{"formula": "Hg4CdS5", "sg": "P3m1", "xc": "r2SCAN+rVV10", "calculated least direct gap [eV]": 0.07, "calculated band gap with spin-orbit coupling [eV]": 0.00}
{"formula": "Ag3PS4", "sg": "P-43n", "observed": "Ag3PS4 (Pmn21): optical gap 2.43 eV (at room temperature, by diffuse reflectance)", "xc": "r²SCAN", "calculated least direct gap [eV]": 1.21}
{"formula": "Y2GeWO8", "sg": "I-4", "xc": "r²SCAN", "calculated least direct gap [eV]": 3.70, "calculated band gap with spin-orbit coupling [eV]": 3.46}
{"formula": "V9O17", "sg": "P-1", "xc": "r2SCAN+U", "calculated least direct gap [eV]": 0.30}
{"formula": "Sr3SmRhO6", "sg": "R-3c", "xc": "r²SCAN", "remark": "4f levels left out", "calculated least direct gap [eV]": 2.53}
{"formula": "SrCaMgSbAs", "sg": "Cmc2_1", "xc": "r2SCAN+rVV10", "calculated least direct gap [eV]": 1.43, "calculated band gap with spin-orbit coupling [eV]": 1.17}
{"formula": "Y3CuGeSe7", "sg": "P6_3", "xc": "r²SCAN", "calculated least direct gap [eV]": 1.48}
{"formula": "AgInSeS", "sg": "I212121", "xc": "r2SCAN+rVV10", "calculated least direct gap [eV]": 0.61}
{"formula": "xenotime-type dysprosium orthoarsenate", "xc": "r²SCAN", "remark": "4f levels left out", "calculated least direct gap [eV]": 4.83}
{"formula": "antimony telluride iodide", "sg": "C2/m", "observed": "SbTeI (phase not stated): optical gap 1.28 eV (in the basal plane, light polarised E perpendicular to c)", "xc": "r2SCAN+rVV10", "calculated least direct gap [eV]": 1.30, "calculated band gap with spin-orbit coupling [eV]": 0.80}
{"formula": "Ta3O7F", "sg": "Cmmm", "xc": "r²SCAN", "calculated least direct gap [eV]": 2.52, "calculated band gap with spin-orbit coupling [eV]": 2.51}
{"formula": "Ag2GaAlO4", "sg": "P-3m1", "xc": "r²SCAN", "calculated least direct gap [eV]": 2.70}
{"formula": "BiAl2S4", "sg": "P4/nnc", "xc": "r²SCAN", "calculated least direct gap [eV]": 3.08, "calculated band gap with spin-orbit coupling [eV]": 2.01}
{"formula": "barium bromide iodide", "sg": "Pnma", "observed": "optical gap 5.3 eV (78 K), band gap 5.58 eV (measured exciton peak)", "xc": "r2SCAN+rVV10", "calculated least direct gap [eV]": 3.87, "calculated band gap with spin-orbit coupling [eV]": 3.61}
{"formula": "ytterbium oxide bromide", "sg": "P4/nmm", "xc": "r2SCAN+rVV10", "calculated least direct gap [eV]": 0.28, "calculated band gap with spin-orbit coupling [eV]": 0.19}
{"formula": "Na2Er2B2TeO10", "sg": "P2_1/c", "xc": "r²SCAN", "remark": "4f levels left out", "calculated least direct gap [eV]": 3.95, "calculated band gap with spin-orbit coupling [eV]": 3.92, "calculated least direct gap with spin-orbit coupling [eV]": 3.95}
{"formula": "Li2ZnSnS4", "sg": "Pc", "observed": "band gap 2.87 eV (powder, diffuse reflectance)", "xc": "r²SCAN", "calculated least direct gap [eV]": 2.73, "calculated band gap with spin-orbit coupling [eV]": 2.72}
{"formula": "Al2Se5", "sg": "C2/m", "xc": "r2SCAN+rVV10", "calculated least direct gap [eV]": 1.75}
{"formula": "NaBiO2", "sg": "C2/c", "xc": "r²SCAN", "calculated least direct gap [eV]": 1.53, "calculated band gap with spin-orbit coupling [eV]": 1.55}
{"formula": "Cu2ZrSeS2", "sg": "C2/m", "xc": "r²SCAN", "calculated least direct gap [eV]": 0.94}
{"formula": "MgCd4Se5", "sg": "I-4", "xc": "r2SCAN+rVV10", "calculated least direct gap [eV]": 1.45}
{"formula": "SrO", "sg": "Pm-3m", "observed": "SrO (NaCl structure, Fm-3m): smallest direct gap 5.79 eV (2 K, at X)", "xc": "r²SCAN", "calculated least direct gap [eV]": 3.35}
{"formula": "Y6PdBr10", "sg": "P-1", "xc": "r2SCAN+rVV10", "calculated least direct gap [eV]": 0.55}
{"formula": "dilithium peroxide", "sg": "Pnma", "observed": "Li2O2 (P63/mmc): optical gap 3.0 eV (powder, 295 K, UV/Vis diffuse reflectance)", "xc": "r²SCAN", "calculated least direct gap [eV]": 3.63}